DFT (LDA) run on chalcopyrite MgSiN2 (I-42d) finished: calculated lowest direct band-gap energy E_dir = 3.584 eV; vs experiment: MgSiN2 (Pna21): smallest direct gap = 6.35 eV (film, optical transmittance)
PBE0 run on WMoS2Se2 (P-6m2), pressure: 8 GPa finished: calculated lowest direct band-gap energy E_dir = 2.121 eV; vs experiment: WMoS2Se2 (alloy, P63/mmc): optical gap = 1.74 eV (nanostructure, UV-Vis absorbance)